Computed values

Q: What does DFT (PBEsol) give for Sn₄Co₂Y₃ (space group P6̄)?
A: The mean atomic volume is 20.9 Å³/atom.

Task: estimate the DFT (r2SCAN) result for Sc2O2Se (space group Immm).
Answer: density ρ 3.999 g/cc, mean nearest-neighbour distance 2.213 Å, cell parameter a 3.563 Å, b lattice parameter 3.978 Å, length of lattice vector c 11.77 Å and avg. NN distance at the O site (4 neighbors) 2.117 Å

Q: What does DFT (LDA) give for V₂O₅ (space group I4/mmm) (in the Nb₂O₅ lattice)?
A: The density of states within about 0.4 eV of the Fermi energy is 0.309 states/eV per atom and the largest single-site spin moment (m_max) is 0.502 μB.

Q: What does HSE06+D3 give for SbSe₂ (space group C2/m) (under biaxial strain of +3% in the (001) plane)?
A: The longest Sb–neighbour distance in the first coordination sphere is 2.901 Å and the strain along the (001) plane normal is -1.489 %.

Q: What does HSE12 give for PdSi (space group P63/mmc) (at 3 GPa)?
A: The density of states within about 0.2 eV of the Fermi energy is 0.315 states/eV per atom and the mean Fermi velocity ⟨vF⟩ is 10.86 10⁵ m/s.

Q: What does rMGGAC give for Co₃FeN (space group Pm3̄m) (+2.4% axial strain along [110] at fixed cross-section)?
A: The density of states within about 0.2 eV of the Fermi energy is 0.566 states/eV per atom, the spin polarization near the Fermi level is -82.49 % and the largest single-site spin moment (m_max) is 3.297 μB.

Task: estimate the DFT (LDA) result for Ti₅Ge₂Si₃ (space group P2/m) (at 4.5 GPa) (remark: doubtful).
Answer: density of states within about 0.2 eV of the Fermi energy 0.556 states/eV per atom

Task: estimate the PBE0 result for Sn₂Pb₃MgS₆ (space group P3m1) ((0001)-plane biaxial strain: -1.5%, cell clamped out of plane) (remark: doubtful).
Answer: calculated minimum direct band gap 0.926 eV

Task: estimate the DFT (PBEsol) result for AlGa₄Sb₅ (space group Cm) (under biaxial strain of -1.6% in the (112̄0) plane).
Answer: E(ε) − E(0) 5.351 meV per atom and mean in-plane stress (negative in compression) -1.820 GPa

Q: What does PET-OMat-S (machine-learned potential) give for SnInCuSe₄ (space group Imma)?
A: The Voigt–Reuss–Hill shear modulus is 21.66 GPa, the aggregate Young's modulus Y (VRH) is 57.55 GPa, the polycrystalline Poisson's ratio ν (Hill average) is 0.329, the longitudinal sound velocity vl (polycrystalline) is 3.817 km s⁻¹, the transverse wave speed cT in a polycrystalline solid is 1.928 km s⁻¹ and the Debye temperature from elastic constants is 220.2 K.

Task: estimate the DFT (PBEsol) result for Al₂PtPdLa₂N₂ (space group P2₁/m) (in the La₂PdPtGa₂N₂ lattice).
Answer: density of states within about 0.4 eV of the Fermi energy 0.352 states/eV per atom

Task: estimate the DFT (PBEsol) result for SnC (space group P3m1).
Answer: calculated bandgap energy 0.84 eV

Q: What does BEEF-vdW give for UPt2Sn (space group P63/mmc) (+2.4% biaxial strain in the (0001) plane) (remark: doubtful)?
A: The E(ε) − E(0) is 8.171 meV per atom and the mean in-plane stress (negative in compression) is 2.538 GPa.

Task: estimate the DFT (r2SCAN) result for In₃As₂Sb (space group P3̄m1) (uniaxially strained by +2.4% along [0001]).
Answer: density of states within about 0.2 eV of the Fermi energy 0.445 states/eV per atom, E(ε) − E(0) 3.065 meV per atom and σ_uniaxial (tensile > 0) 1.711 GPa

Task: estimate the SevenNet-0 (machine-learned potential) result for Ni₃Pt₂Pd₃Fe₈ (space group Amm2).
Answer: mean atomic volume 12.9 Å³/atom

Task: estimate the hybrid DFT (HSE06) result for Co₃Ru₆Mo (space group P3m1) (under biaxial strain of +1% in the (101̄0) plane).
Answer: calculated bandgap energy 0.00 eV

Q: What does DFT (PBEsol) give for HgPb₂SSe₂ (space group Cmc2₁)?
A: The bulk modulus B0 is 37 GPa.

Q: What does PBEsol+D3(BJ) give for stibnite Sb2S3 (space group Pnma) (+0.75% biaxial strain in the (100) plane)?
A: The calculated minimum direct band gap is 1.282 eV.
Experiment gives unstrained Sb2S3 (Pnma) a smallest direct gap of 1.72 eV (single crystal, direct, optical absorption).

Task: estimate the DFT (PBEsol) result for AgCu₅Se (space group P4/mmm).
Answer: mean atomic volume 13.9 Å³/atom

Task: estimate the hybrid DFT (HSE06) result for SnCa₂O₄ (space group Pbam) (under biaxial strain of +1.5% in the (001) plane).
Answer: mean atomic volume 13.4 Å³/atom
In the lab, unstrained SnCa2O4 (Pbam) shows a volume of 13.02 Å³/atom (diffraction).

Q: What does DFT (r2SCAN) give for AlZnLa (space group P6₃mc) (remark: doubtful: the average over energy may be far from the value at the Fermi level itself, and can even change the other way)?
A: The density of states within about 0.2 eV of the Fermi energy is 0.145 states/eV per atom.

Task: estimate the r²SCAN+rVV10 result for AlB₃N₃P (space group P6̄m2).
Answer: density ρ 1.970 g/cc, mean nearest-neighbour distance 1.775 Å, cell parameter a 3.074 Å, length of lattice vector c 13.64 Å and avg. NN distance at the P site (3 neighbors) 1.775 Å

Q: What does optB88-vdW give for Al₃Co₂Ti₃ (space group P6̄2m)?
A: The mean atomic volume is 14.6 Å³/atom.

Task: estimate the SevenNet-l3i5 (machine-learned potential) result for CoRu₄Zr₅ (space group P4/mmm).
Answer: formation energy -0.58 eV atom⁻¹